WZr2TiN4 (Pmm2) by MS2 => N(E) within ~0.2 eV of EF 0.385 states/eV per atom
rhombohedral C5Si2TiW2 (R3m), +2% uniaxial strain parallel to [0001] by DFT-r2SCAN => a-axis length 3.134 Å, c-axis lattice parameter 42.33 Å, volumetric mass density 7.356 g/cm3, mean distance to the closest neighbouring atom 1.955 Å, min. Ti–1NN distance 1.987 Å, largest Ti–ligand distance in the first coordination shell 2.169 Å
tetragonal CoNb4 (I4/m) by SOGGA11 => N(E) within ~0.2 eV of EF 0.935 states/eV per atom
cubic CoFeRhSi (F-43m) by DFT-HSE06 => N(E) within ~0.2 eV of EF 0.125 states/eV per atom, spin polarisation in the vicinity of the Fermi level 93.94 %, largest on-site spin moment 3.552 μB
hexagonal GePdTi (P-62m), [11-20] axis strained by +1%, remaining dimensions unchanged by DFT-HSE06 => N(E) within ~0.2 eV of EF 0.215 states/eV per atom, ΔE vs. the undeformed cell 1.210 meV per atom, uniaxial normal stress (compression negative) 2.495 GPa
SrAg2Se2 (P-3m1) by HLE16 => ⟨ε∞⟩ 5.326, mean long-wavelength refractive index 2.308
tetragonal HgPb3Se4 (P4/mmm) by DFT-r2SCAN => calculated Eg 0.00 eV
triclinic AuLa3S6 (P-1) by PBE0 => V/N 25.9 Å³ per atom
Sr4ZrPb3O12 (P-1), -0.8% biaxial strain in the (010) plane by DFT-PBEsol => calculated Eg 1.44 eV
trigonal C6MoRuSi4 (P3m1) by DFT-r2SCAN => lowest Γ-point phonon frequency excluding acoustic modes (imaginary reported as negative) 72.43 cm⁻¹
trigonal S2SeSr3 (P-3m1) by PET-OMat-S (machine-learned potential) => formation energy per atom -2.12 eV atom⁻¹
monoclinic magnesium metastannate (P2_1/m) by SevenNet-0+D3(BJ) (machine-learned potential) => lowest Γ-point phonon frequency excluding acoustic modes (imaginary reported as negative) 79.17 cm⁻¹
tetragonal Fe6GeZn (P4/mmm), -0.8% biaxial strain parallel to (001) by DFT-r2SCAN => a-axis length 3.612 Å, c-axis lattice parameter 7.336 Å, volumetric mass density 8.210 g/cm3, mean distance to the closest neighbouring atom 2.554 Å, min. Ge–1NN distance 2.554 Å, largest Ge–ligand distance in the first coordination shell 2.576 Å
tetragonal barium yttrium tantalate (I4/m) by DD-r²SCANH => calculated minimum direct energy gap 6.103 eV [experiment: Ba2YTaO6 (Fm-3m): band gap = 4.6 eV (powder, diffuse reflectance)]
hexagonal Ga2Ni4ScZr (P-6m2) by DFT (LDA) => formation energy per atom -0.64 eV atom⁻¹
tetragonal DyIrSi3 (I4mm), +1% uniaxial strain parallel to [100] by DFT-PBEsol => c-axis lattice parameter 9.766 Å, volumetric mass density 8.651 g/cm3, mean distance to the closest neighbouring atom 2.477 Å, min. Ir–1NN distance 2.318 Å, largest Ir–ligand distance in the first coordination shell 2.357 Å, strain averaged over the two transverse directions -0.257 %
trigonal GeSi3 (P3m1) by DFT-r2SCAN => V/N 20.7 Å³ per atom
rhombohedral Br2Pb2S (R-3m) by DFT (LDA) => electron effective mass m* 0.28 m0
orthorhombic Al2As6Ga3In (Pmm2), in the unit cell of InGa3Al2P6 by DFT (LDA) => calculated minimum direct energy gap 0.910 eV
monoclinic Al2InN4Sc (C2/m), +2% biaxial strain parallel to (001) by DFT-PBEsol => V/N 10.3 Å³ per atom
AgIrS2 (R-3m) by optB88-vdW => calculated Eg 0.75 eV
cubic AlCuPtTi (F-43m) by DFT-PBEsol => V/N 14.1 Å³ per atom
monoclinic N3OS2Y6 (C2/m) by DFT-r2SCAN => formation energy per atom -2.23 eV atom⁻¹
2H-indium monoarsenide, +1.6% uniaxial strain parallel to [0001] by GFN1-xTB (tight binding) => lowest Γ-point phonon frequency excluding acoustic modes (imaginary reported as negative) 16.86 cm⁻¹
tetragonal AgCu5 (P4/mmm), pressurized to 5 GPa by PET-MAD-S 1.6 (machine-learned potential) => V/N 12.0 Å³ per atom
orthorhombic SiTi2 (Immm) by rSCAN (remark: doubtful: it includes the strain energy of another functional's geometry) => formation energy per atom -0.53 eV atom⁻¹
tetragonal AlZr2 (I4/mmm), in the unit cell of Ti2Al by HISS+SOC => calculated Eg 0.00 eV [experiment: unstrained AlZr2 (phase not stated): band gap = 0 eV (metallic, no gap)]
trigonal AlCu3Ni2 (P3m1) by PET-OMat-S (machine-learned potential) => incompressibility 145 GPa
RhPt2Si (C2/m) by DFT-PBEsol (remark: without LO-TO splitting) => highest Γ-point phonon frequency 397 cm⁻¹
tetragonal AsIr2LaSi (I4mm) by DFT-PBEsol (remark: without LO-TO splitting) => highest Γ-point phonon frequency 380 cm⁻¹
orthorhombic Ru3SiSn2 (Cmmm) by DFT-HSE06 => formation energy per atom -0.32 eV atom⁻¹
CuAl2Se3Br (Cm) by DFT-r2SCAN => V/N 24.5 Å³ per atom